Simulation summary

orthorhombic hafnium titanium niobium silicide HfTi₂NbSi₈ (Amm2, #38) ((001) plane strained biaxially by +4.5%) was studied in LDA, where its DOS within ~0.4 eV of EF equals 0.379 states/eV per atom.
cubic CuCo₂P₂I₂ (F4̄3m, #216) was studied in MACE-MPA-0 (machine-learned potential), where its formation energy from the elements equals -0.04 eV atom⁻¹.
GaS (P63mc) (+2.25% shear strain between [1-100] and [11-20]) was studied in PBE+D3(BJ), where its nearest-neighbor distance averaged over all atoms equals 2.335 Å, its shortest S nearest-neighbour distance equals 2.334 Å and its distance from sulfur to the furthest atom in its first coordination sphere equals 2.348 Å.
A sheet of WTiTe4 was studied in LDA (remark: doubtful: it includes the strain energy of another functional's geometry), where its formation energy from the elements equals -0.19 eV atom⁻¹.
cubic SrTiO₃ ((001) plane strained biaxially by -0.8%) was studied in rigid-ion Morse (force field), where its volume per atom equals 12.0 Å3/atom. As measured, unstrained SrTiO3 (Pm-3m) has a volume of 11.91 Å³/atom (diffraction).
monoclinic lithium silver cobalt oxide LiAgCo₂O₄ (C2/m, #12) was studied in PBEsol, where its volume per atom equals 9.3 Å3/atom.
tetragonal Sn₂CGe (P4̄m2, #115) (at 3 gigapascals) was studied in r2SCAN, where its lattice parameter a equals 3.885 Å, its length of lattice vector c equals 5.599 Å, its D_calc equals 6.328 g cm⁻³, its nearest-neighbor distance averaged over all atoms equals 2.334 Å, its shortest Ge nearest-neighbour distance equals 2.537 Å and its distance from germanium to the furthest atom in its first coordination sphere equals 2.537 Å.
tetragonal W₂CoNi intermetallic (P4/mmm, #123) was studied in PBE (remark: not the ground state), where its D_calc equals 14.96 g cm⁻³, its nearest-neighbor distance averaged over all atoms equals 2.615 Å, its lattice parameter a equals 3.191 Å and its average W-site bond length (14 nearest neighbors) equals 2.784 Å.
Within SevenNet-0 (machine-learned potential), orthorhombic GeSnO₄ (Cmmm, #65) is found to have a volume per atom of 11.1 Å3/atom.
Within HSE06@PBE, orthorhombic SnPbSi₂O₈ (Pmmm, #47) is found to have a theoretical bandgap energy of 2.64 eV.
Within PBE, rhombohedral lithium iron oxide LiFeO₂ (R3m, #160) (remark: not the ground state) is found to have a volume per atom of 9.7 Å3/atom.
hexagonal Sc₂Ta₂Al₃ intermetallic (P6/mmm, #191) was studied in PET-OMat-S (machine-learned potential), where its C44 equals 69.75 GPa.
Hf2ZrSiO8 (Amm2) was studied in mBJ (remark: doubtful), where its hole effective mass (harmonic mean over directions) equals 5.069 m0.
Within PBEsol, monoclinic PdPtGeSi (Pm, #6) (at 5 gigapascals) is found to have a distance from germanium to the furthest atom in its first coordination sphere of 2.880 Å and a relative change in volume ΔV/V0 of -2.757 %.
Within PBE0@PBE, monoclinic W₃MoS₄Se₄ (Cm, #8) (+1.6% biaxial (100) strain at constant perpendicular cell length) is found to have a theoretical smallest valence-to-conduction band gap at the same k-point of 2.550 eV.
Within PBE, half-Heusler ZrCoBi is found to have an average electron effective mass of 1.67 m0.